Within MVS, Fe3Ge (No. 221) is found to have a magnetization M of 2.0 μB/atom. Experimentally, it has a saturation moment per atom of 1.65 μB (cubic).
GaAlS3 (No. 36) was studied in r2SCAN+D3(BJ), where its CBM effective mass equals 0.46 m_e.
Within PBEsol, CoNi7 (No. 225) is found to have a magnetization M of 0.8 μB/atom.
Within PBEsol, TaMnNiRh (No. 119) (-0.75% uniaxial strain along [001]) is found to have an average strain perpendicular to the loading direction of 0.299 %.
orthorhombic inverse perovskite Sr3SiO (+1.2% biaxial strain in the (001) plane) was studied in r2SCAN, where its V/N equals 26 A^3/atom. Experiment gives unstrained Sr3SiO (Pnma) a volume of 25.54 Å³/atom (diffraction).
Within HSE06+D3, C12H4F4Cl2Se2 (No. 2) is found to have a calculated smallest valence-to-conduction band gap at the same k-point of 2.681 eV.
ZrSe3 (Cmcm) (-2% biaxial strain in the (010) plane) was studied in GFN1-xTB (tight binding) (remark: doubtful: it relaxed to a cell whose proportions differ from the given one's by over 8%), where its electronic density of states near the Fermi level (within about 0.2 eV) equals 0.538 states/eV per atom, its E(ε) − E(0) equals 2.338 meV per atom and its mean biaxial stress (tension positive) equals -2.321 GPa.
Cd4HgSeTe4 (I4mm) (on the lattice of Pb4HgSeTe4) was studied in HSE06, where its calculated band-gap energy equals 0.0 eV.
Within SevenNet-0 (machine-learned potential), Mn2Ni4SiGe (P4/mmm) (remark: without LO-TO splitting) is found to have an ω_max(Γ) of 267 cm^-1.
Within LDA, WIrO4 (No. 65) is found to have an electronic density of states near the Fermi level (within about 0.2 eV) of 0.270 states/eV per atom.
PtNiAl2 (P4/mmm) (P4/mmm order with 67% unlike pairs) was studied in r2SCAN, where its electronic density of states near the Fermi level (within about 0.4 eV) equals 0.410 states/eV per atom.
Sm4SbSe3 (No. 139) (-2% biaxial strain in the (001) plane) was studied in HISS, where its calculated band-gap energy equals 0.0 eV.
Within PBEsol, TaRh (No. 11) is found to have a transverse sound velocity vt of the polycrystalline aggregate of 2.367 km/s and a Debye characteristic temperature from elastic data of 317.4 K.
Within HISS, C5H5NTe3 (No. 2) is found to have a calculated smallest valence-to-conduction band gap at the same k-point of 1.211 eV.
sulphuryl chloride (No. 43) was studied in r2SCAN+rVV10, where its calculated smallest valence-to-conduction band gap at the same k-point equals 4.394 eV.
Within LDA, hexachlorobenzene (C6Cl6) is found to have a calculated band-gap energy of 3.0 eV.
Within r2SCAN+SOC, CrRh (No. 166) (remark: not the ground state; doubtful) is found to have a calculated band-gap energy of 0.0 eV.
ordered Na2CuP0.5Sb0.5 (No. 38) was studied in PET-OMat-S (machine-learned potential), where its compression modulus equals 29 GPa.
Within r2SCAN, KBa2O6Br (No. 148) is found to have a median optical excitation energy of 9.471 eV.
ErZrBi (No. 129) (at 3 GPa) was studied in HSE06 (remark: doubtful), where its electronic density of states near the Fermi level (within about 0.2 eV) equals 1.183 states/eV per atom.
Within M06-SX, MgCdZnSe3 (No. 44) is found to have a calculated smallest valence-to-conduction band gap at the same k-point of 2.507 eV.
Co2NiSn (No. 123) was studied in PBEsol, where its magnetization M equals 0.5 μB/atom.
Within PBEsol, Sr2CuCrO3S (No. 59) (spins up-down-up-down) is found to have a highest spin moment of any atom of 2.662 Bohr magnetons and a total energy with respect to the solution started from parallel spins of -2.220 meV per Cr atom.
VCo3Pd2 (No. 12) (on the lattice of VCo3Ni2) was studied in N12, where its magnetization M equals 0.1 μB/atom.